First-principles data

* BaLa2ZnO5 (I4/mcm): PBE0 heat of formation -2.92 eV per atom
* zircon-type lutetium orthovanadate: revPBE heat of formation -2.85 eV per atom
* K4Ge(P2S6)2 (C2/c): vdW-DF2 heat of formation -0.72 eV per atom
* Ba5(BO3)3F (Pnma): PBE+D3 heat of formation -2.98 eV per atom
* lutetium nickel borocarbide (I4/mmm): vdW-DF3-opt2 heat of formation -0.53 eV per atom
* rock-salt lanthanum monoselenide (Fm-3m): r2SCAN+rVV10 heat of formation -2.27 eV per atom [experiment: formation enthalpy = -398.5 kJ/mol (298 K)]
* rock-salt hafnium nitride: HSE06 heat of formation -1.77 eV per atom [experiment: formation enthalpy = -373.6 kJ/mol (298 K, Kubaschewski thermochemical tables)]
* Na2SrGeS4 (R3c): PBE heat of formation -1.19 eV per atom